Computed values

* BaN$_2$H$_6$Se$_2$ in P$\bar{1}$, triclinic: r2SCAN+rVV10 volume 14.1 Å³/atom
* ZnCoY in C2/m, monoclinic: DFT-r2SCAN volume 18.0 Å³/atom
* Tl4OIF in P21/m: r2SCAN+rVV10 volume 29.0 Å³/atom
* FeSb$_2$ in I4/mcm, tetragonal: DFT-r2SCAN volume 20.5 Å³/atom; vs observed: FeSb2 (Pnnm): volume = 20.32 Å³/atom (diffraction)